Computed values

Calculations on BaCu2O3 in Cmmm with HSE06 yield an enthalpy of formation of -1.21 eV/atom. Calculations on PtAl in P4/nmm with HSE06 (remark: doubtful: it includes the strain energy of another functional's geometry) yield an enthalpy of formation of -1.12 eV/atom. As measured, PtAl (P213) has a formation enthalpy of -199.9 kJ/mol, or -1.036 eV/atom (quoted from the de Boer and Pretorius compilations). With r²SCAN, we obtain for Li2ZnCl4 in P-42m an enthalpy of formation of -1.77 eV/atom. Calculations on Ru3Rh2Al5 in P2/m with MACE-MPA-0 (machine-learned potential) yield an enthalpy of formation of -0.87 eV/atom. Calculations on Bi8Pd3Rh in C2/m with r²SCAN yield an enthalpy of formation of -0.15 eV/atom. Calculations on Mg2Si3GeO10 in P-1 with vdW-DF-cx (remark: doubtful: it includes the strain energy of another functional's geometry) yield an enthalpy of formation of -2.69 eV/atom. With rSCAN, we obtain for AgInSe2O8 in C2/m (remark: doubtful: it includes the strain energy of another functional's geometry) an enthalpy of formation of -0.90 eV/atom. With r2SCAN+D3(BJ), we obtain for ScPd2CuGa2 in P-3m1 an enthalpy of formation of -0.64 eV/atom. With HSE06, we obtain for Sr4SnTe5 in R-3m an enthalpy of formation of -1.60 eV/atom. Calculations on ordered Zr2Se0.5S0.5 in P-6m2 with PET-MAD-S 1.6 (machine-learned potential) yield an enthalpy of formation of -1.13 eV/atom. Calculations on Y2ZnGa3 in P3m1 with r²SCAN yield an enthalpy of formation of -0.70 eV/atom. Calculations on A15 Ti3Hg in Pm-3n with rMS-RPBEl yield an enthalpy of formation of -0.21 eV/atom.